- In6AlP4As3 (R3m), +1% uniaxial strain along [0001], other dimensions held: DFT (PBEsol) (remark: doubtful: the gap is so narrow that the bands may be crossed or inverted) calculated minimum direct band gap 0.081 eV
- CdZnSSe (R3m): rev-vdW-DF2 calculated minimum direct band gap 0.960 eV; vs lab value: Cd0.5Zn0.5S0.5Se0.5 (wurtzite, P63mc): band gap = 2.43 eV (film, 300 K, optical transmission)
- half-Heusler NiTiGe: GW (G₀W₀@PBE) calculated minimum direct band gap 2.027 eV
- InGa3O6 (R3): PBE0@PBE calculated minimum direct band gap 4.638 eV; vs lab value: In0.5Ga1.5O3 (alloy, monoclinic beta-Ga2O3 type (dominant), C2/m): band gap = 4.55 eV (film)
- Y3Au3Sb4 (I-43d), +2.4% biaxial strain in the (001) plane: r2SCAN meta-GGA calculated minimum direct band gap 0.777 eV
- rhombohedral NbNaN₂ (R-3m, #166), +1% uniaxial strain along [1-100]: PBE0@PBE calculated minimum direct band gap 3.086 eV
- monoclinic ordered GaP₀.₄As₀.₄Sb₀.₂ (Cm, #8), -4.5% biaxial strain in the (001) plane, other dimensions held: HSE06@PBE calculated minimum direct band gap 1.509 eV
- cubic CoZrSb (F-43m, #216), on the lattice of ZrCoBi: DFT (PBEsol) calculated minimum direct band gap 1.643 eV
- rhombohedral ordered Ba₂AsCl₀.₂Br₀.₈ (R-3m, #166): TPSS calculated minimum direct band gap 1.133 eV
- cubic Hf₂SrPbO₆ (Fm-3m, #225): DFT-LDA calculated minimum direct band gap 3.103 eV
- hexagonal InTe (P6₃/mmc, #194), on the lattice of InSe: HSEsol calculated minimum direct band gap 1.746 eV; vs lab value: unstrained InTe (I4/mcm): band gap = 0.22 eV (polycrystal, optical absorption)
- orthorhombic TiSO₅ (Pnma, #62): PBEsol0 calculated minimum direct band gap 4.407 eV